Calculated properties

Crystal, Space group, Case, measured, Functional, Remark, Result
WMo3S6Se2, Imm2, +1.8% shear strain between [001] and [100], -, GFN1-xTB (tight binding), doubtful: it relaxed to a cell whose proportions differ from the given one's by over 8%, CBM effective mass 0.83 m0
rhombohedral Ni2RhAl4, R-3m, at the lattice parameters of Ir2RhAl4, -, HSE06, -, average DOS within approximately ±0.2 eV of the Fermi level 0.194 states/eV per atom
orthorhombic BaP2O4H4, Ccce, -, -, GW (G₀W₀@PBEsol), -, calculated bandgap 7.49 eV
trigonal SrAlGeH, P3m1, -, -, SevenNet-0 (machine-learned potential), -, mean atomic volume 19.9 Å³/atom
rhombohedral Be2Zn3Se5, R3m, -, -, r2SCAN, -, hole eff. mass (directional harmonic avg.) 0.379 m0
cubic WO3, -, -, "WO3 (P21/c): smallest direct gap = 3.5 eV (direct optical gap, photoelectrochemical)", TPSS, -, calculated lowest direct bandgap 1.764 eV
monoclinic Pd3Mn7, C2/m, -, -, PET-OMat-S (machine-learned potential), -, minimum optical phonon frequency ω_min at the Γ point (imaginary modes negative) 53.05 1/cm
tetragonal PdAl2F5, P4/mmm, -, -, r2SCAN, -, mean atomic volume 17.6 Å³/atom
rhombohedral ordered GaAs0.4Sb0.6, R3m, "ε_biax = +1.5% in the (0001) plane, all other strains zero", -, CHGNet 0.3.0 (machine-learned potential), -, strain-induced change in total energy 2.668 meV per atom; half-trace of the in-plane stress tensor (compression negative) 0.999 GPa
tetragonal KLiCrO4, I-4, -1% equibiaxial strain in (001), -, HSE06, -, lattice strain perpendicular to the (001) planes 1.284 %
Au, -, -1.5% equibiaxial strain in (111), -, AM05, -, average DOS within approximately ±0.2 eV of the Fermi level 0.289 states/eV per atom; mean carrier speed at the Fermi energy 13.29 10⁵ m/s
orthorhombic TaNbW6S12Se4, Imm2, -, -, r2SCAN+D3(BJ), doubtful: it includes the strain energy of another functional's geometry, formation energy -0.93 eV atom⁻¹
V5RhSi2, P-4m2, -, -, r2SCAN, -, formation energy -0.61 eV atom⁻¹
rhombohedral ordered Sn0.8Ge0.2Te, R-3m, -, -, PET-OMat-S (machine-learned potential), -, minimum optical phonon frequency ω_min at the Γ point (imaginary modes negative) -52.92 1/cm
tetragonal In, I4/mmm, +1% uniaxial strain parallel to [001], unstrained In (I4/mmm): volume = 26.02 Å³/atom (diffraction), PET-OMat-S (machine-learned potential), -, mean atomic volume 27.5 Å³/atom
monoclinic Ga3BN3P, Cm, pressurized to 9 GPa, -, HSE06, doubtful, calculated lowest direct bandgap 0.662 eV
tetragonal ordered Mg0.4Hg0.6Te, I-4m2, -, -, r2SCAN+rVV10, -, hole eff. mass (directional harmonic avg.) 0.170 m0
cubic Au4CuIn, F-43m, -, -, HSE06, -, calculated bandgap 0.00 eV
tetragonal LaCoSn6, P4/mmm, -, -, PBEsol, -, calculated bandgap 0.00 eV
triclinic C6H12N2O4, P-1, pressurized to 1 GPa, -, PBEsol+D3, -, calculated lowest direct bandgap 3.138 eV
monoclinic Fe2PtCu8, C2/m, -, -, EAM (force field), -, bulk modulus K 107 GPa
rhombohedral LiIrPb2O6, R3, -, -, AM05, -, average DOS within approximately ±0.2 eV of the Fermi level 0.415 states/eV per atom
LaTiP2, R-3m, -, -, SCAN+rVV10, doubtful: it includes the strain energy of another functional's geometry, formation energy -1.41 eV atom⁻¹
orthorhombic GaSc2N3, Amm2, -, -, r2SCAN, -, CBM effective mass 0.31 m0